Simulation summary

[GGA-PBEsol] ordered Zn0.75Cd0.25 in Imm2: calculated band gap = 0.0 eV
[GGA-PBEsol] TiNbO4 in Cmmm (remark: doubtful): density of electronic states g(E) within roughly 0.4 eV on either side of the Fermi level = 0.481 states/eV per atom, spin polarization P close to the Fermi level = 15.27 %
[r²SCAN+D3(BJ)] As in Cmce, sheet, 2 layers: cleavage energy Ecl = 0.5 J/m²
[PBE+rVV10L] rutile GeO2 in P42/mnm, (001) surface, 7.2 Å film (remark: doubtful: it includes the strain energy of another functional's geometry): γ_surf = 2.3 J/m²
[PET-OMAD-S (machine-learned potential)] ordered Sc0.6In0.4N (100) in C2/m, film 13.8 angstroms in thickness: γ_surf = 2.4 J/m²
[GGA-PBEsol] C49 TiSi2 in Cmcm, (001) surface, 7.1 Å film: workfunction = 4.5 eV [experiment: TiSi2 (Fddd): work function = 4.53 eV (photoemission in ultrahigh vacuum)]
[DFT-LDA] ordered PtGe0.5Si0.5 (100) in Pmma, film 9.9 angstroms in thickness (remark: doubtful: it includes the strain energy of another functional's geometry): γ_surf = 1.1 J/m²
[r²SCAN+rVV10] ordered Si0.5Ge0.5 (001) in C2/c, H-passivated thin film, t = 9.6 Å: calculated smallest direct gap = 0.664 eV
[GGA-PBEsol] alpha-cristobalite SiO2 in P41212, (100) surface, 5.0 Å film: conduction band minimum below the vacuum level = 2.8 eV [experiment: SiO2 (amorphous): electron affinity = 0.9 eV (298 K)]
[rSCAN] titanium tungsten silicide (Ti3W2Si3) in P63/mcm (remark: doubtful: the average over energy may be far from the value at the Fermi level itself, and can even change the other way): density of electronic states g(E) within roughly 0.4 eV on either side of the Fermi level = 0.621 states/eV per atom
[GGA-PBEsol] ordered Ba0.25Sr0.75 in Fm-3m: mass density = 3.140 g/cm3, nearest-neighbor distance averaged over all atoms = 4.096 angstrom, lattice constant a = 9.459 angstrom, mean Sr–neighbor distance (8 nearest neighbors) = 4.096 angstrom, mean Ba–neighbor distance (8 nearest neighbors) = 4.096 angstrom
[r²SCAN] Co3B in Pnma, (010) surface, 9.8 Å film: calculated band gap = 0.0 eV [experiment: bulk Co3B (Pnma): band gap = 0 eV (a metal, no gap)]
[r²SCAN] SnHfSi2O8 in I-4: conduction-band effective mass = 0.49 m0
[r²SCAN] SnGeSi10 in Pm: mean Ge–neighbor distance (4 nearest neighbors) = 2.415 angstrom, mean Sn–neighbor distance (4 nearest neighbors) = 2.551 angstrom
[GGA-PBEsol] TiNiGe2 in Pmn21: K0 = 116 GPa
[r²SCAN] cotunnite-type calcium hydride, Cu_Ca, on 1 of 8 sublattice sites: lattice constant a = 5.718 angstrom, b = 3.541 angstrom, c = 6.968 angstrom, average bond length at the dopant site (9 nearest neighbors) = 2.237 angstrom, volumetric strain based on volume per atom = -0.693 %
[GGA-PBE] diamond cubic Si in Fd-3m: volume = 21 Å^3/atom [experiment: volume = 20.02 Å³/atom (298 K, diffraction)]
[MACE-MPA-0+D3(BJ) (machine-learned potential)] calcium magnesium silicide (Ca3MgSi2) in Pn-3m: E_form = -0.4 eV/atom
[DFT-LDA] intermetallic CoNiCu in P3m1, Mn_Cu, with 25% manganese: density of electronic states g(E) within roughly 0.4 eV on either side of the Fermi level = 1.179 states/eV per atom, spin polarization P close to the Fermi level = -43.53 %, total spin moment per cell = 11.2 μB, maximum spin magnetic moment on a single atom = 2.937 μB
[SevenNet-l3i5 (machine-learned potential)] tungsten molybdenum silicide (W2MoSi6) in C222: volume = 14 Å^3/atom
[GGA-PBE] intermetallic MgAl2, (0001) film, thickness ≈ 7 Å, indexed as {111} in the underlying cubic cell, Tl substituted for the outermost Al: workfunction = 3.7 eV
[GGA-PBE] NaLiTa2O6 in R3, Zr substituting for Ta (site 1 of 2), 1 in 8: calculated widest gap in the density of states around EF = 3.218 eV, calculated HOMO-LUMO gap = 0.000 eV
[DFT-LDA] ordered Sn0.25Si0.75 (100) in P2/m, H-passivated thin film, t = 11.4 Å: E_vac − E_VBM = 4.6 eV
[rev-vdW-DF2] BiSnSbTe4 in R3m, Sb_Sn^{0}, pure-element reservoirs, 28-atom supercell: E_form = 0.9 eV
[r²SCAN] AlScInYN4 in Cm: mean electronic dielectric constant ε∞ = 5.930, long-wavelength refractive index n∞ averaged over polarisation directions = 2.435
[r²SCAN] intermetallic LaCo3Ni2 in Cmmm: calculated band gap = 0.0 eV
[GGA-PBEsol] Ag (silver), (10-10) film, slab thickness of about 10 Å: workfunction = 4.5 eV
[DFT-LDA] NaFeO2 (sodium ferrite) in R-3m, (11-20) face, film 7.1 angstroms in thickness: maximum spin magnetic moment on a single atom = 2.568 μB
[GGA-PBE] In3P2As in P3m1, (11-20) surface, 8.3 Å film: E_vac − E_VBM = 5.0 eV
[GGA-PBE] ordered Sn0.5Ge0.5 (11-20) in P63/mmc, film 9.7 angstroms in thickness (remark: doubtful: it includes the strain energy of another functional's geometry): γ_surf = 0.5 J/m²
[PBE+D3(BJ)] InAl2P3 in P3m1, neutral P-on-In antisite, under -2.4% of biaxial strain in the (0001) plane ({111} on the underlying cubic axes), 24-atom cell, from the pure elements (remark: doubtful: it includes the strain energy of another functional's geometry): E_form = 1.4 eV
[GGA-PBE] Si2CGe (11-20) in P3m1, film 5.3 angstroms in thickness: nearest-neighbor distance averaged over all atoms = 1.995 angstrom, separation of the film's two opposite outermost atomic planes = 4.431 angstrom, closest atom–atom distance = 1.793 angstrom